Calculated properties

compound, space group, case, theory, remark, CBM depth below vacuum [eV], observed
CdZn2S2Se, Imm2, "(100) surface, 6.0 Å film", PBE+D4, -, 3.92, -
orthorhombic indium telluride In2Te5, #36, "two-dimensional crystal, 2 layers", PBE0@PBE, -, 3.52, -
cadmium tin chloride CdSnCl4, -, two-dimensional crystal, GGA-PBEsol, -, 3.90, -
GeSiO4, P21, "(001) surface, 21.1 Å film", PBE+D3(BJ), -, 5.16, -
ε-MoO3, -, "two-dimensional crystal, 2 layers", r²SCAN, -, 6.86, MoO3 (Pnma): electron affinity = 6.4 eV
orthorhombic ordered In0.5Al0.5N(010) surface, #33, 16.6 Å film, GGA-PBEsol, -, 4.30, -
ordered PtSe1.25S0.75, -, two-dimensional crystal, rSCAN, doubtful, 4.46, -
monoclinic Lu4S5O(100) surface, #5, 19.6 Å film, HSE06+D3(BJ), -, 2.63, -
monoclinic InSe, #12, "two-dimensional crystal, 1 layer", LDA, -, 3.95, "InSe (layered, R3m): electron affinity = 4.45 eV (few layers)"
monoclinic MoSTe, #8, "two-dimensional crystal, 2 layers", LDA, -, 4.27, -
MgHgSe2, R3m, "(11-20) surface, 10.7 Å film", r²SCAN, -, 4.45, -
Zn2SSe, R3m, "(11-20) surface, 7.8 Å film", GGA-PBEsol, -, 3.70, -
trigonal Pb6SeTe5(10-10) surface, #164, 7.8 Å film, GGA-PBEsol, -, 4.15, -
monoclinic InGa4PSb4(010) surface, #8, 8.6 Å film, GGA-PBEsol, -, 3.99, -
zinc-blende Si0.5Ge0.5(110) surface, #216, "11.8 Å film, hydrogen-capped", PW91+SOC, -, 3.54, -
orthorhombic silver oxide Ag2O3(010) surface, #43, 6.4 Å film, GGA-PBEsol, -, 6.53, -